HSE06 gives Cr substituting for V (8-fold site) in V5BGe3 (space group P63/mcm) (1 in 20) a density of states within about 0.4 eV of the Fermi level of 0.509 states/eV per atom.
PBEsol predicts that Hf2Nb2Ta3TiC8 (space group P1) has an energy of formation of -0.8 eV per atom.
PBEsol predicts that Pd₄Ag₅Sn₃ intermetallic (space group P3m1, no. 156) has a density of states within about 0.4 eV of the Fermi level of 0.377 states/eV per atom.
r2SCAN+SOC gives the (111) cubic potassium hexabromoiridate surface (17.6 Å thick film) (remark: doubtful: it includes the strain energy of another functional's geometry) a surface energy of 0.1 J/m².
HSE06 predicts that Ga₃InPSb₃ (space group Amm2, no. 38) has a lattice constant a of 4.299 Å, a lattice constant b of 8.565 Å, a lattice constant c of 12.17 Å, a density of 5.337 g/cm³, a mean distance to the nearest neighbour of 2.538 Å and a mean distance from P to its 4 nearest neighbours of 2.509 Å.
r2SCAN+rVV10+SOC predicts that Cu₃Au₅In intermetallic (space group Imm2, no. 44) has a computed band gap of 0.0 eV.
HSEsol predicts that neutral rhodium on the ruthenium site (site 1 of 3) in Y₄Ru₃Rh intermetallic (space group P4/mmm, no. 123) (cell size N_atoms = 32) has a density of states within about 0.4 eV of the Fermi level of 0.455 states/eV per atom.
HSE06 predicts that S substituting for Cl in CaYO2Cl (space group C2/m) (1 in 6) has a substitution energy of 3.1 eV.
PET-OMat-S (machine-learned potential) predicts that Hf substituting for Sc (site 2 of 2) in MgSc4Ag5 (space group P4/mmm) (1 in 16) has a substitution energy of 0.8 eV.
r2SCAN predicts that the (100) surface of RhCo₂ intermetallic (space group P4/nmm, no. 129) (5.2 Å thick film) (remark: doubtful: it includes the strain energy of another functional's geometry) has a surface energy of 2.4 J/m².
TM predicts that Mg substituting for Nb in C15 NbCo2 (space group Fd-3m) (1 in 8) (remark: doubtful: it includes the strain energy of another functional's geometry) has a substitution energy of 1.1 eV.
r2SCAN predicts that a neutral missing iridium atom in BaIr₂O₆ (barium iridium oxide) (space group P-31m, no. 162) (cell size N_atoms = 27) has a mean outward shift of the defect site's first shell of neighbours of 0.346 Å and a largest shift of a host atom of 0.440 Å.
r2SCAN gives the (100) surface of Nb₂Ti₃C₅ (niobium titanium carbide) (space group C2/m, no. 12) (13.3 Å thick film) a surface energy of 3.8 J/m².
PET-OMat-S (machine-learned potential) gives VSn₂ intermetallic (space group P6₄22, no. 181) a volume of 20 Å³ per atom. When VSn2 (Fddd) is measured, the volume is 20.24 Å³/atom (diffraction).
HSE06 gives AlGaPtSiSr (space group C2, no. 5) a computed band gap of 0.0 eV.
BEEF-vdW predicts that the (010) surface of MgCd₂S₃ (magnesium cadmium sulfide) (space group Immm, no. 71) (10.7 Å thick film) has an electron affinity of 4.5 eV.